DFT results

compound  symmetry  system  method  volume [Å³/atom]  experimental value
tetragonal Al2InGd  P4/mmm  -  DFT-PBEsol  21  -
cubic AlPt3  Pm-3m  -  DFT-PBEsol  15  -
tetragonal Ni2PtFe  I-4m2  -  SevenNet-0 (machine-learned potential)  12  -
1T-niobium diselenide  P-3m1  -  rev-vdW-DF2  22  NbSe2 (P-6m2): volume 21.56 Å³/atom (diffraction)
trigonal Zr6CN  P312  -  DFT-PBEsol  18  -
rhombohedral NiPtCoSi3  R3m  -  DFT-r2SCAN  13  -
YTaN2  P63/mmc  -  DFT-r2SCAN  12  -
L10 IrV  -  -  PET-OMat-S (machine-learned potential)  14  volume 13.79 Å³/atom (diffraction)
Pb3SnS4  Pmm2  -  DFT-PBEsol  25  -
hexagonal SnCuU  P63/mmc  -  DFT-r2SCAN  20  -
orthorhombic RuFeV2  Pmma  2:2 superlattice  PET-OMat-S (machine-learned potential)  13  -
trigonal GaBaSb  P3m1  -  DFT-r2SCAN  32  -
cubic Sn2Ir  Fm-3m  -  DFT-PBEsol  21  volume 21.22 Å³/atom (diffraction)
fluorite-type CuAl2  Fm-3m  -  DFT-PBEsol  16  CuAl2 (I4/mcm): volume 14.96 Å³/atom (diffraction)
rhombohedral ZnAsP  R3m  -  MACE-MPA-0 (machine-learned potential)  19  -
tetragonal InTlTi6N2  P4/mmm  1:1 superlattice  DFT-PBEsol  14  -